[r²SCAN+rVV10] C2HN7O6 in P2_1/c, monoclinic: volume per atom = 11.4 A^3/atom; vs observed: volume = 11.85 Å³/atom (100 K, diffraction)
[r2SCAN] Ca12RuV7O32 in P1 (remark: the magnetic order is undecided): magnetic moment per atom = 0.02 μ_B/atom
[r²SCAN+rVV10] Al5Sb3Te3 in Cm, monoclinic: density = 4.38 g/cm3, E_hull (compound itself excluded from the hull) = 14 meV/atom, E_coh per atom = 3.50 eV atom⁻¹
[r2SCAN] Al7Pt4Ca3 in C2/m, monoclinic: magnetic moment per atom = 0.00 μ_B/atom
[r2SCAN] cubic Ti2C: density = 4.47 g/cm3, E_coh per atom = 6.41 eV atom⁻¹, N(E_F) = 0.376 per eV per atom
[r2SCAN] Ti2Cr2C3 in R-3m: heat of formation = -0.55 eV atom⁻¹
[r²SCAN+rVV10] Sn2NaSe3 in C2/m, monoclinic: volume per atom = 25.2 A^3/atom
[r²SCAN+rVV10] BiAg3Se4(110) slab in C2/m, monoclinic: γ_surf = 0.56 J m⁻²